Calculated properties

Compound	Symmetry	Case	Theory	Result	measured
La3Pb7	Cmmm	-	r2SCAN meta-GGA	volume 31.2 Å³/atom	-
CF3I	Cmce	P = 0.5 GPa	r2SCAN+rVV10	electron effective mass 7.63 m_e	-
Fr4NaAg3S4	C2/m	-	r2SCAN meta-GGA	shortest distance from Fr to its first shell of neighbours 3.576 Å; longest distance from Fr to its first shell of neighbours 4.170 Å	-
PSF3	Pmn2_1	-	HSE06+D3	longest distance from S to its first shell of neighbours 1.859 Å	-
SiO2	P2_1	-	PET-OMAD-S (machine-learned potential)	volume 15.3 Å³/atom	SiO2 (P3221): volume 12.58 Å³/atom (298 K, diffraction)
NaBi2TaO6	R3	R3 site ordering, fraction of unlike pairs = 100%	HSE06 hybrid DFT	lattice constant a 5.820 Å; lattice constant c 14.83 Å; density 8.219 g/cm³; mean distance to the nearest neighbour 2.087 Å	-
SiSe2	P-3m1	under uniaxial strain of -3% in the [11-20] direction, other dimensions fixed	SCAN0	theoretical band gap 1.74 eV	unstrained SiSe2 (phase not stated): band gap 2.4 eV
SrPdPb3	I4mm	-	DFT (PBEsol)	bulk modulus 54 GPa	-